First-principles data

perovskite potassium trifluoromagnesate [Pm-3m] was studied in RPBE (remark: without LO-TO splitting), where its highest zone-center phonon frequency equals 370 cm⁻¹. When it is measured, the highest zone-centre phonon is 456.7 cm⁻¹ (single crystal, infrared reflectivity at room temperature).
Within r2SCAN, Bi2Hg3S2Cl8 [C2/m] is found to have a calculated band gap of 3.32 eV. Experimentally, it has a band gap of 3.26 eV (optical measurement).
silver tantalate [R3c] was studied in HSE06, corrected for spin-orbit coupling, where its calculated band gap equals 3.48 eV.
wulfenite (lead molybdenum oxide) [I41/a] was studied in PBEsol, where its static dielectric constant equals 26.7. In experiments on PbMoO4 (I41/a), the static permittivity is 34 (in the basal plane, 297.5 K).